DFT results

| crystal | space group | system | functional | remark | result | measured |
|---|---|---|---|---|---|---|
| KCl₂ | Fm3̄m, no. 225 | - | RPA@r²SCAN | - | relative energy vs. the C2/m polymorph 370.4 meV per atom | - |
| Hf3AuCu2Zn3 | P-62m | - | MACE-MPA-0 (machine-learned potential) | doubtful: it relaxed to a cell whose proportions differ from the given one's by over 8% | V/N 16.8 Å³/atom | - |
| GdI3O9 | P21/c | - | r2SCAN | - | G_VRH 23.80 GPa; Hill-averaged Young's modulus 55.63 GPa; maximum spin magnetic moment on a single atom 6.937 Bohr magnetons; ν (Hill average) 0.169; isotropic aggregate VP 3.242 km/s; polycrystalline shear wave velocity 2.047 km/s | - |
| V₅Se₄ | I4/m, no. 87 | in the Ta₅Se₄ lattice | PBEsol+DMFT | - | maximum dynamically screened moment of a d shell in the paramagnetic state 0.767 Bohr magnetons; instantaneous d-shell moment (maximum over sites) 2.107 Bohr magnetons; quasiparticle mass enhancement 1.770 | - |
| Al₄InNSb₄ | I4̄, no. 82 | at 1 GPa | r2SCAN | - | directionally averaged hole effective mass (harmonic mean) 0.607 m₀; G_VRH 37.52 GPa; Hill-averaged Young's modulus 96.03 GPa; elastic stiffness c11 113.9 GPa; elastic stiffness c12 46.30 GPa | - |
| SiCl₄ | I4̄3m, no. 217 | at 2 GPa | MN15-L | - | computed direct band gap 6.894 eV | - |
| C18H10Cl2O2S2 | P-1 | - | MACE-MPA-0+D3(BJ) (machine-learned potential) | - | V/N 11.8 Å³/atom | volume = 11.20 Å³/atom (130 K, diffraction) |
| AlCo₄Hf₃ | R3̄m, no. 166 | in the Hf₃Ru₄Al lattice | rev-vdW-DF2 | - | DOS within ~0.2 eV of EF 0.459 states/eV per atom; spin polarisation in the vicinity of the Fermi level 39.30 %; maximum spin magnetic moment on a single atom 1.003 Bohr magnetons | - |